At the r2SCAN level, Zr2TiWSi4 (Pm) shows a calculated band-gap energy of 0.00 eV.
According to r2SCAN0, MoBa3S6 (C2/m, #12) (remark: doubtful) has a calculated band-gap energy of 1.38 eV.
According to PBE0, RbNa5As2 (Immm) has a calculated band-gap energy of 0.91 eV.
At the HSE06 level, InGeP (P63mc) (-3% biaxial strain in the (11-20) plane) shows a calculated band-gap energy of 0.00 eV.
According to BLYP+D3(BJ), Ga2In4Se5S (P3m1, #156) (+2.4% [1-100] uniaxial strain) has a calculated band-gap energy of 0.41 eV.
According to HSE06, PdLa2As2 (P6_3/mmc, #194) (+1% isotropic strain within the (0001) plane) has a calculated band-gap energy of 0.00 eV.
At the HSE06 level, Rb2MnBr4 (Fmmm) shows a calculated band-gap energy of 4.49 eV.
Measurements on unstrained C (diamond, Fd-3m) find a band gap of 5.4 eV (300 K). According to PBEsol, rhombohedral graphite (C) (+2% [0001] uniaxial strain) has a calculated band-gap energy of 0.00 eV.
Experimentally, NbLu3O7 (alloy, Fm-3m) has a band gap of 3.8 eV (absorption edge in optical transmission). At the DD-r2SCANH level, NbLu3O7 (Pnma, #62) shows a calculated band-gap energy of 5.01 eV.
According to LDA, AuNa2Rb2Br2Cl (P2/m, #10) has a calculated band-gap energy of 2.24 eV.
At the r2SCAN level, Rh2CdSe4 (C2/m, #12) shows a calculated band-gap energy of 0.16 eV.
Measurements on Os2Sc (P63/mmc) find a band gap of 0 eV (a metal, no gap). At the HISS level, Os2Sc (Fd-3m, #227) shows a calculated band-gap energy of 0.00 eV.